Calculated properties

crystal & case & functional & volume [Å^3/atom] & experimental value \\
\hline
moissanite-6H (carborundum) & +0.8% biaxial strain in the (0001) plane & PBEsol & 10.5 & unstrained SiC (6-layer polytype, P63mc): volume 10.36 Å³/atom (diffraction) \\